r2SCAN+rVV10 predicts that BaBe(OH)4 (I4cm) has a cell volume per atom of 9.8 Å3/atom.
r2SCAN+rVV10 gives CaMnO2 (Fd-3m) a cell volume per atom of 12.1 Å3/atom.
DFT-r2SCAN gives MgIr3 (Pm-3m) a cell volume per atom of 14.5 Å3/atom.
rev-vdW-DF2 gives HAsOBr2 (P-1) a cell volume per atom of 23.5 Å3/atom.
Experiment gives ZrCl2 (R3m) a volume of 21.33 Å³/atom (diffraction). r2SCAN+D4 gives ZrCl2 (C2/m) a cell volume per atom of 22.5 Å3/atom.
DFT-r2SCAN gives K2IrH5 (Fmm2) a cell volume per atom of 17.1 Å3/atom.
DFT-r2SCAN predicts that HgAu2O4 (I41/a) has a cell volume per atom of 13.2 Å3/atom.
r2SCAN+U predicts that Cr7O12 (P-1) has a cell volume per atom of 10.0 Å3/atom.
As measured, ZnCN2 (I-42d) has a volume of 13.16 Å³/atom (293 K, diffraction). DFT-r2SCAN gives ZnCN2 (Fdd2) a cell volume per atom of 13.1 Å3/atom.
r2SCAN+U+rVV10 predicts that CoTcCl6 (R3) has a cell volume per atom of 23.1 Å3/atom.
As measured, Sr2InTaO6 (I4/m) has a volume of 13.68 Å³/atom (diffraction). DFT-r2SCAN predicts that Sr2InTaO6 (I4/m) has a cell volume per atom of 13.4 Å3/atom.
Measurements on V2MoO8 (Cmm2) find a volume of 13.18 Å³/atom (diffraction). r2SCAN+rVV10 predicts that V2MoO8 (P1) has a cell volume per atom of 14.8 Å3/atom.
DFT-r2SCAN predicts that hollandite KCr4O8 has a cell volume per atom of 10.7 Å3/atom.
In experiments on PdTa2S6 (C2/m), the volume is 19.25 Å³/atom (diffraction). r2SCAN+rVV10 predicts that PdTa2S6 (C2/m) has a cell volume per atom of 19.5 Å3/atom.
r2SCAN+rVV10 predicts that AgBiOI2 (P4/nmm) has a cell volume per atom of 26.8 Å3/atom.
DFT-r2SCAN predicts that Y4Ga3 (P4/mmm) has a cell volume per atom of 25.3 Å3/atom.
Experiment gives SrZnO2 (Pnma) a volume of 13.90 Å³/atom (diffraction). DFT-r2SCAN predicts that SrZnO2 (Pnma) has a cell volume per atom of 13.8 Å3/atom.
In the lab, LaCuO2 (R-3m) shows a volume of 18.10 Å³/atom (diffraction). DFT-r2SCAN predicts that LaCuO2 (Pa-3) has a cell volume per atom of 14.9 Å3/atom.
DFT-r2SCAN predicts that Mg3NiN (Pm-3m) has a cell volume per atom of 14.3 Å3/atom.
DFT-r2SCAN predicts that ScNi2Si (P63/mmc) has a cell volume per atom of 13.6 Å3/atom.
rev-vdW-DF2 predicts that GeCl2 (P62) has a cell volume per atom of 30.1 Å3/atom.
DFT-r2SCAN gives K4CuO4 (P-421c) a cell volume per atom of 17.9 Å3/atom.
Experimentally, Ni2NbSn (Fm-3m) has a volume of 14.74 Å³/atom (diffraction). DFT-r2SCAN gives Heusler Ni2NbSn a cell volume per atom of 14.5 Å3/atom.
r2SCAN+rVV10 gives HgHfO3 (R-3c) a cell volume per atom of 12.9 Å3/atom.